First-principles data

AM05 run on P1 Pd1 Y1 (No. 194) (remark: without LO-TO splitting) finished: top optical phonon = 326 cm-1
r²SCAN run on Ca1 N2 Sn1 (No. 122) (remark: without LO-TO splitting) finished: top optical phonon = 667 cm-1
PBEsol run on HgTe (F-43m) (remark: without LO-TO splitting) finished: top optical phonon = 109 cm-1; vs experiment: HgTe (zinc blende, F-43m): highest zone-centre phonon = 116 cm⁻¹ (film, 1.5 K, resonant Raman scattering)
AM05 run on Al1 W1 (No. 123) (remark: without LO-TO splitting) finished: top optical phonon = 340 cm-1
PBEsol run on zinc-blende BeSe (F-43m), -2.4% biaxial strain in the (111) plane (remark: without LO-TO splitting) finished: top optical phonon = 546 cm-1; vs experiment: BeSe (F-43m): highest zone-centre phonon = 501 cm⁻¹ (film, Raman scattering)
r2SCAN+D4 run on Cd2 Ga1 Li1 S4 (No. 121), on the lattice of LiZn2GaS4 (remark: without LO-TO splitting) finished: top optical phonon = 510 cm-1
r²SCAN run on HfCuSn (P63mc), +2% uniaxial strain along [1-100] (remark: without LO-TO splitting) finished: top optical phonon = 206 cm-1
HSE06 run on Br4 Cs1 Fr3 I4 (No. 38) (remark: without LO-TO splitting) finished: top optical phonon = 214 cm-1